Formula	Space group	Method	Energy gap from the r2SCAN meta-GGA with spin-orbit interaction [eV]	experiment
TaIrGe	F-43m	r²SCAN with spin-orbit coupling	1.12	band gap = 1.64 eV (cubic half-Heusler (LiAlSi-type), ceramic, 300 K, UV-vis diffuse reflectance)
Cs2PbF6	P-3m1	r²SCAN with spin-orbit coupling	4.50	-
HP-Bi2O3	P31c	r²SCAN with spin-orbit coupling	1.94	Bi2O3 (α): band gap = 2.85 eV (indirect)
NaCaBi	F-43m	r²SCAN with spin-orbit coupling	1.17	-
LiSrAs	P-62m	r²SCAN with spin-orbit coupling	1.63	-
C4N4Te4	C2/m	r²SCAN with spin-orbit coupling	0.94	-
Cs2SnI6	Fm-3m	r²SCAN with spin-orbit coupling	0.21	-
Cs2NaLaAs2	Ibam	r²SCAN with spin-orbit coupling	1.53	-
SrPbTe2	R-3m	r²SCAN with spin-orbit coupling	1.12	-
SrCaSn2N4	R-3m	r²SCAN with spin-orbit coupling	1.88	-
Cs3TlPb4	Cmcm	r²SCAN with spin-orbit coupling	0.75	-
LiBaTaSe4	I-4	r²SCAN with spin-orbit coupling	1.85	-
TeOBr2Cl2	P1	r²SCAN with spin-orbit coupling	1.89	-
AgInTe2	I-42d	r²SCAN with spin-orbit coupling	0.40	band gap = 0.95 eV (photoconductivity)
LiAuI2	P3221	r²SCAN with spin-orbit coupling	3.02	-